When SiSe2 (P-3m1) is calculated with optB86b-vdW, the energy of formation is -0.33 eV per atom. Experimentally, SiSe2 (Ibam) has a formation enthalpy of -180 kJ/mol (298 K, thermochemical tables). We ran r²SCAN on BaSc8Sn2Te8 (P2/m) and found that its surface energy of the lowest termination of the easiest face is 0.42 J/m² and its work function of the lowest termination of the easiest face is 1.24 eV.